DFT results

Formula, Space group, Case, observed, Functional, Remark, Result
PdPb2, I4/mcm, +4.5% biaxial strain in the (001) plane, unstrained PdPb2 (I4/mcm): volume 22.95 Å³/atom (diffraction), r2SCAN, -, mean atomic volume 24.9 Å3/atom
TaNbO5, P21/m, +1.2% biaxial strain in the (001) plane, -, PBEsol, -, energy relative to the unstrained structure 5.603 meV atom⁻¹; mean biaxial stress (tension positive) 5.675 GPa
tetragonal CuO, "P4_2/mmc, tetragonal", -, -, PBEsol, -, density of states N(E) averaged over approximately EF ± 0.2 eV 0.557 states/eV per atom; average Fermi velocity 2.974 10⁵ m/s
hexagonal ZrBr3, "P6_3/mcm, hexagonal", "+2.4% biaxial strain parallel to (11-20), zero out-of-plane strain", -, PBE+D3(BJ), -, energy relative to the unstrained structure 5.586 meV atom⁻¹; mean biaxial stress (tension positive) 1.147 GPa
Ta2O5, C2/m, started as C2/m, "Ta2O5 (β, orthorhombic): formation enthalpy -2047.3 kJ/mol", SevenNet-l3i5 (machine-learned potential), -, ΔHf -2.74 eV atom⁻¹
tetragonal SnSi3, "P-4m2, tetragonal", in the GeSi3 lattice, -, LDA, -, lowest optical phonon frequency at Γ (imaginary shown as negative) 38.61 cm⁻¹
orthorhombic Hg2MgTe3, "Imm2, orthorhombic", -, -, PBE, doubtful: the gap is so narrow that the bands may be crossed or inverted, calculated band gap 0.12 eV
Ta2Nb3N5, P-6m2, "-2.25% biaxial strain in the (0001) plane, other dimensions held", -, PBEsol, doubtful, density of states N(E) averaged over approximately EF ± 0.2 eV 0.069 states/eV per atom
NaAgClI, P4/mmm, -, -, revPBE, -, mean atomic volume 29.6 Å3/atom
calcite-type ScBO3, R-3c, -, -, GW (G0W0 from PBE), -, calculated band gap 7.05 eV
orthorhombic SnGeSi2O8, "Pmmm, orthorhombic", -, -, PBEsol, -, calculated band gap 2.11 eV
B2 IrAl, "Pm-3m, cubic", -, -, r2SCAN, doubtful, density of states N(E) averaged over approximately EF ± 0.2 eV 0.232 states/eV per atom